compound; space group; system; lab value; method; result
NaVO2; C2/m, monoclinic; under biaxial strain of +1.6% in the (100) plane; -; r2SCAN+rVV10; net magnetization 0.00 μB per atom
GeGa2S4; I-4m2, tetragonal; -; -; MACE-MPA-0 (machine-learned potential); frequency of the lowest Γ-point optical mode (negative values denote imaginary frequencies) -142.0 cm^-1
BaPbHf2O6; P4/mmm, tetragonal; under biaxial strain of -1.6% in the (001) plane; -; PBEsol; atomic volume 13.7 Å³/atom
t-zirconia; -; uniaxial [110] strain of -0.75%; unstrained ZrO2 (tetragonal, P42/nmc): band gap = 5.8 eV; LDA; theoretical band-gap energy 3.93 eV
Sr2RuNbO6; I4/m; -; -; PBE; enthalpy of formation -2.45 eV/atom
Hf2Ti2CrC5; R-3m, rhombohedral; under biaxial strain of +1% in the (0001) plane; -; PBEsol; atomic volume 10.6 Å³/atom
wurtzite zinc sulfide; -; uniaxial [0001] strain of -0.5%; unstrained ZnS (P63mc): volume = 19.81 Å³/atom (diffraction); MS2; atomic volume 19.5 Å³/atom
SnHfO3; Pm-3m, cubic; -; -; PBEsol; "C44 63.99 GPa; Poisson's ratio from the Hill-averaged bulk and shear moduli 0.294; longitudinal wave velocity of the polycrystalline aggregate 5.953 km/s; polycrystalline shear wave velocity 3.218 km/s; ΘD (elastic) 445.4 K"
SrPbZrRuO6; I-4, tetragonal; -; -; vdW-DF-C09; net magnetization 0.20 μB per atom
Sr2AlNbO6 (strontium aluminum niobate); P4/mmm, tetragonal; uniaxial [100] strain of -0.75%; -; HSE06@PBE; theoretical Eg (direct) 3.075 eV
cubic zinc telluride; -; -; volume = 28.08 Å³/atom (diffraction); PBE; atomic volume 29.5 Å³/atom
orthorhombic CsSnBr3; Pnma; -; -; r²SCAN; hole effective mass (harmonic mean over directions) 1.293 m0
SiO2; Fd-3m; -; SiO2 (P42/mnm): optical gap = 8.75 eV (single crystal, 290 K, optical absorption threshold); GLLB-SC; theoretical Eg (direct) 10.16 eV
W2MoSi6; C222, orthorhombic; uniaxial [001] strain of -0.5%; -; HSE06; theoretical band-gap energy 0.31 eV
HfZr2TaMo2; Imm2; +3% biaxial strain in the (001) plane; -; LDA (VWN); density of states within about 0.2 eV of the Fermi energy 1.090 states/eV per atom
GaS (gallium(II) sulfide); -; nanosheet; -; PET-OMat-S (machine-learned potential); frequency of the lowest Γ-point optical mode (negative values denote imaginary frequencies) 65.77 cm^-1
TaMoSe4; P-6m2, hexagonal; under biaxial strain of -2.25% in the (0001) plane; -; r²SCAN; density of states within about 0.2 eV of the Fermi energy 0.412 states/eV per atom
InAlAsSb; P3m1, trigonal; under biaxial strain of +1.5% in the (10-10) plane; -; PBEsol; "c lattice constant 7.189 Å; mass per unit volume 4.822 g cm⁻³; average nearest-neighbor distance 2.572 Å; d_min(Sb–first shell) 2.660 Å; longest Sb bond length in the first coordination shell 2.850 Å; perpendicular strain ε⊥ along the (10-10) normal -1.065 %"
AlBP2; P3m1, trigonal; -; -; PBEsol; atomic volume 15.8 Å³/atom
Ga3Al2P5; R3m; -; -; GFN1-xTB (tight binding); atomic volume 22.0 Å³/atom
InGa2Sb3; P63mc, hexagonal; -; -; PBEsol; "C44 20.09 GPa; Poisson's ratio from the Hill-averaged bulk and shear moduli 0.284; empirically estimated Vickers hardness 3.592 GPa; longitudinal wave velocity of the polycrystalline aggregate 3.753 km/s; polycrystalline shear wave velocity 2.061 km/s; ΘD (elastic) 218.6 K"
Ni2Pd2Si3Ge; Pm, monoclinic; -; -; PBE; density of states within about 0.2 eV of the Fermi energy 0.313 states/eV per atom
Mg3Cd4HgS8; Pm, monoclinic; -; -; MACE-MPA-0 (machine-learned potential); enthalpy of formation -0.87 eV/atom
In6PAs5; Cm, monoclinic; under biaxial strain of -3% in the (100) plane; -; MACE-MPA-0 (machine-learned potential); atomic volume 28.5 Å³/atom
cristobalite-type BAsO4; I-4; -; -; BLYP; theoretical band-gap energy 4.58 eV
AgCuS2; P21/c, monoclinic; +2.4% biaxial strain in (001), no Poisson relaxation; -; PBE+D3; density of states within about 0.2 eV of the Fermi energy 0.408 states/eV per atom
CaLaFe3O7; Cmm2, orthorhombic; -; -; PBE+U; net magnetization 0.42 μB per atom
Ta2CrC3; Immm; +2% biaxial strain in the (001) plane; -; TPSS; "density of states within about 0.2 eV of the Fermi energy 0.281 states/eV per atom; spin polarisation in the vicinity of the Fermi level -1.57 %; highest spin moment of any atom 2.234 μ_B"
HfTaSe2Te2; -; nanosheet, uniaxially strained by +1% along a shortest lattice vector; -; PBEsol; transverse in-plane strain ε_trans -0.227 %
ZnSiO3 (zinc metasilicate); C2/m, monoclinic; -; ZnSiO3 (C2/c): volume = 11.05 Å³/atom (diffraction); WC; atomic volume 9.5 Å³/atom
NaLaTi2O6; P4/mmm; -0.8% uniaxial strain along [110]; -; PET-OMAD-S+D3(BJ) (machine-learned potential); atomic volume 11.3 Å³/atom
Ru3Co3Al2; P-6m2, hexagonal; -; -; r²SCAN; net magnetization 0.92 μB per atom